## InTe (P-6m2), nanosheet, N = 2 layers
PBEsol results
calculated smallest direct gap: 0.979 eV
observed: InTe (P63/mmc): band gap = 1.8 eV (film, 2 layers, scanning tunnelling spectroscopy)

## Al3As2Sb (Imm2), neutral point defect V_Sb, supercell size: 30 atoms
PBEsol results
remark: doubtful: the moment doesn't fit the electron count, so bands are partly filled on this k-mesh
net spin moment of the cell: 0.556 μB
largest spin moment on one atom: 0.030 μB

## SiV2MoO10 (P-4)
PBE+D3(BJ) results
formation energy: -2.22 eV per atom

## Ge7Si (R3m)
PBEsol results
lattice constant a: 3.987 Å
lattice constant c: 39.02 Å

## In3Al2NAs4 (R3m)
PET-OMAD-S (machine-learned potential) results
remark: without LO-TO splitting
highest zone-center phonon frequency: 504 cm⁻¹

## B3AlP4 (P-4m2), neutral point defect V_P (next to 2 B), supercell size: 32 atoms
MS2 results
remark: doubtful
net spin moment of the cell: 0.350 μB
largest spin moment on one atom: 0.042 μB

## InGaAlN3 (P21), (100) surface, 4.9 Å film
HSE06@PBE results
calculated band gap: 1.93 eV

## InGa3Al2Sb6 (P3m1), neutral point defect V_Ga (site 2 of 3), vs. pure elements, 36 atoms/cell
PBE results
remark: doubtful: it includes the strain energy of another functional's geometry
formation energy: 1.73 eV